DFT results

Task: estimate the Buckingham (force field) result for TiO2 (space group P63/mmc) (at 2 GPa).
Answer: volume 24.9 Å³ per atom
In experiments on TiO2 (P42/mnm) at ambient pressure, the volume is 10.39 Å³/atom (300 K, diffraction).